With N12, we obtain for Co5Ga in Cmmm a net moment of 1.05 μB/atom. With rev-vdW-DF2, we obtain for Mn3PtP in P-4m2, tetragonal a net moment of 0.00 μB/atom. With optB88-vdW, we obtain for TiCo4Cu3 in I4/mmm, tetragonal a net moment of 0.55 μB/atom. With DFT (r2SCAN), we obtain for Co2ZnSn in Fm-3m, cubic (+2.4% biaxial strain parallel to (110), zero out-of-plane strain) a net moment of 0.36 μB/atom. With HSEsol, we obtain for BaFeSO in P21/m, monoclinic a net moment of 0.00 μB/atom. With optB86b-vdW, we obtain for Sc3Co2Ga in P4/mmm, tetragonal ([001] axis strained uniaxially by -2.4%) a net moment of 0.13 μB/atom. As measured, CoPt (P4/mmm) has a net moment of 1.2 μB/atom. With hybrid DFT (HSE06), we obtain for fct CoPt a net moment of 1.28 μB/atom. With LDA+SOC, we obtain for FePdPt2 in P4/mmm (+1.5% uniaxial strain along [110]) a net moment of 1.01 μB/atom. Measurements on YCo (amorphous) find a saturation moment per atom of 0.3 μB (film, 4.2 K). With DFT (LDA), we obtain for YCo in Cmcm, orthorhombic (keeping the YGe lattice) a net moment of 0.19 μB/atom. With DFT (LDA), we obtain for Ba3Ti2Se6 in I4/mmm, tetragonal (remark: doubtful) a net moment of 0.00 μB/atom. Calculations on AuCrS2 in R-3m, rhombohedral (+2% biaxial strain parallel to (10-10), zero out-of-plane strain) with DFT-PBEsol yield a net moment of 0.00 μB/atom. With r2SCAN-L, we obtain for Ti3Mg2 in R-3m, rhombohedral (-2.4% (0001) biaxial strain) a net moment of 0.39 μB/atom. With DFT-PBEsol, we obtain for Ni2AuAg in Fm-3m, cubic (keeping the Ni2AuSn lattice) a net moment of 0.13 μB/atom. Calculations on NiPtO3 in R-3, rhombohedral with TASK yield a net moment of 0.00 μB/atom. With hybrid DFT (HSE06), we obtain for LaFe2Al in R-3m, rhombohedral a net moment of 1.22 μB/atom. Calculations on CoAu5 in Cmmm, orthorhombic with vdW-DF2 (remark: not the ground state) yield a net moment of 0.31 μB/atom.